Calculated properties

Rb2NaMnH6 in P-3m1 was studied in HSE, where its calculated bandgap energy equals 2.54 eV.
Within rVV10, C₄H₁₀F₄GeS₂ in P2₁/c is found to have an enthalpy of formation of -0.76 eV per atom.
K2NiF4-type Sr₂FeO₄ (spins 90° spiral) was studied in GGA-PBEsol, where its magnetization M equals 0.00 μB per atom.
LiZr₄In in Cmmm was studied in HSE12s+SOC, where its calculated bandgap energy equals 0.00 eV.
Ti₃Co₂Cu in P3̄m1 was studied in DFT-LDA, where its magnetization M equals 0.00 μB per atom.
CuIn₃ in P6₃/mmc was studied in r²SCAN, where its cell volume per atom equals 22.8 A^3/atom.
tungsten silicide in Pnma was studied in PET-OMat-S (machine-learned potential), where its cell volume per atom equals 14.3 A^3/atom. In experiments on WSi2 (I4/mmm), the volume is 13.48 Å³/atom (diffraction).
Within r²SCAN50, Al₂In₂PAsSb₂ in Amm2 is found to have a calculated bandgap energy of 2.76 eV.
Within r²SCAN, Sn2SeS3 in Pmc21 is found to have a calculated bandgap energy of 0.00 eV.
Within GGA-PBEsol, Y2CuGe6 in Amm2 (+1% uniaxial strain along [010]) is found to have a cell volume per atom of 19.0 A^3/atom.
Ru₃Mo₄ in I4/mmm was studied in optPBE-vdW, where its cell volume per atom equals 15.4 A^3/atom.
BAlPSb in Fmm2 was studied in PET-OMat-S (machine-learned potential), where its polycrystalline P-wave velocity equals 6.080 km s⁻¹, its aggregate shear-wave velocity VS equals 3.516 km s⁻¹ and its θD from the mean sound velocity equals 431.4 K.
Within HSE, K₃In₂Br₅ in I4/mmm (-3.6% biaxial strain in the (100) plane) is found to have a calculated bandgap energy of 2.01 eV.
BaLiBiTe₃ in P2₁/m was studied in PET-MAD-S 1.6 (machine-learned potential), where its bulk modulus equals 29 GPa.
Zr₄HfCrN₆ in C2/m was studied in vdW-DF-C09 (remark: doubtful: it includes the strain energy of another functional's geometry), where its enthalpy of formation equals -1.72 eV per atom.
Cs₃RbCl₄ in Im3̄m was studied in HSE06@PBE, where its calculated minimum vertical band gap equals 6.426 eV.
ZrPd₅Ga in P4/mmm (+2% uniaxial strain along [001]) was studied in GGA-PBEsol, where its cell volume per atom equals 15.9 A^3/atom.
Within HSE, Cu₂NiO₂ in C2/c (spins up-up-down-down) is found to have a largest single-site spin moment (m_max) of 1.646 Bohr magnetons.
Within GGA-PBEsol, SnHgSe₂ in I4̄2d (remark: doubtful: the gap is so narrow that the bands may be inverted) is found to have a hole conductivity effective mass (directional harmonic mean) of 0.801 m_0.
Within PET-OMat-S (machine-learned potential), NaCuPS₄ in I4̄ is found to have an elastic modulus C11 of 53.21 GPa, an elastic modulus C12 of 25.70 GPa, an elastic modulus C13 of 23.38 GPa, an elastic modulus C33 of 20.66 GPa and an elastic modulus C44 of 4.13 GPa.
Ag₅Au₂ in I4/mmm was studied in r²SCAN+D3(BJ) (remark: doubtful: the k-mesh, or the interpolation on it, may be too coarse), where its electronic density of states near the Fermi level (within about 0.2 eV) equals 0.221 states/eV per atom.
Within rVV10, Zr2SnS2Se4 in P3m1 is found to have a cell volume per atom of 25.5 A^3/atom.
Ta3Cr2Mo4 in P-3m1 was studied in MACE-MPA-0 (machine-learned potential), where its GH equals 84.09 GPa, its VRH Young's modulus equals 229.2 GPa, its elastic modulus C11 equals 382.8 GPa, its elastic modulus C12 equals 206.1 GPa, its elastic modulus C13 equals 241.2 GPa and its elastic modulus C33 equals 366.8 GPa.
La₂BiTe in Pmmn was studied in r²SCAN+SOC, where its cell volume per atom equals 35.5 A^3/atom.